DFT results

alpha-caesium chloride (Pm$\bar{3}$m) / DFT-PBEsol / calculated E$_g$: 5.23 eV; vs measured: band gap 8.3 eV
magnesium telluride (MgTe) (P6$_3$mc), (10$\bar{1}$0) face, thickness t = 4.0 Å / PBE0@PBE / calculated E$_g$: 4.27 eV; vs measured: bulk MgTe (phase not stated): band gap 3.5 eV (approximate)
cubic perovskite barium lead oxide / DFT-PBEsol / calculated E$_g$: 0.00 eV
Bi2Sb2Se3Te3 (Pm) / HSEsol / calculated E$_g$: 0.34 eV
SiGe (Pmma), (001) face, 5.5 Å layer with hydrogen surface passivation / HSEsol / calculated E$_g$: 2.66 eV; vs measured: Si0.5Ge0.5 (alloy, amorphous): optical gap 1.43 eV (film, hydrogenated a-Si,Ge:H, about 50 at.% Ge, magnetron sputtered, Tauc plot)
α-germanium(II) selenide (Pnma), 2D sheet, thickness of 3 layers / DFT-r2SCAN / calculated E$_g$: 1.10 eV; vs measured: GeSe (Pnma): band gap 1.26 eV (nanostructure, 4 layers, diffuse reflectance)
Cd3S2Se (P3m1), (11-20) surface, 4.3 Å film / DFT-HSE06 / calculated E$_g$: 2.98 eV
4H-stannic sulfide (P6$_3$mc) / HSEsol / calculated E$_g$: 1.86 eV; vs measured: band gap 2.22 eV (4-layer polytype, optical absorption)
rutile osmium(IV) oxide / PW91 / calculated E$_g$: 0.00 eV
Ru, (10-10) film, about 12 Å thick, with Co for the outermost Ru / AM05 / calculated E$_g$: 0.00 eV
In2Al2SbPAs2 (Pm) / LAK / calculated E$_g$: 0.88 eV
Sn$_3$GeSe$_8$ (P$\bar{3}$m1) / HSE03 / calculated E$_g$: 0.51 eV
β-trisilicon tetranitride / GLLB-SC / calculated E$_g$: 7.09 eV; vs measured: Si3N4 (amorphous): band gap 5.0 eV (stoichiometric)
SnHfSiO$_6$ (P2) / r²SCAN+rVV10 / calculated E$_g$: 4.00 eV
AgCuCl$_2$ (P3m1) / DFT-HSE06 / calculated E$_g$: 2.08 eV
Ba4Sr (I4/m) / DFT-r2SCAN / calculated E$_g$: 0.00 eV
cadmium monoantimonide (CdSb) (Pbca), (010) face, thickness t = 12.4 Å / vdW-DF-cx / calculated E$_g$: 0.39 eV; vs measured: bulk CdSb (Pbca): band gap 0.45 eV (300 K, quoted from Ermanis and Miller)
Au (Fm-3m), (001) surface, 4.1 Å film / DFT-PBEsol / calculated E$_g$: 0.00 eV; vs measured: bulk Au (Fm-3m): band gap 0 eV (a metal, no gap)
HfSnGeSi3N8 (Pm) / HSE06@PBE / calculated E$_g$: 3.25 eV
cobalt monoaluminide (CoAl), (110)-oriented slab, around 8 angstroms thick, outermost aluminum swapped out for ruthenium / DFT (LDA) / calculated E$_g$: 0.00 eV
BiVSe4 (P2/m) / PBE+D3(BJ) / calculated E$_g$: 0.00 eV
SrCd$_2$Sb$_2$, (11$\bar{2}$0)-oriented slab, around 9 angstroms thick, outermost antimony swapped out for arsenic / PBE+D3(BJ) / calculated E$_g$: 0.40 eV
GeSSe (P3m1), sheet, 3 layers / RPBE+D3 / calculated E$_g$: 0.00 eV
MgCdS$_2$ (P3m1), (11$\bar{2}$0) face, thickness t = 4.1 Å / DFT-PBEsol / calculated E$_g$: 2.92 eV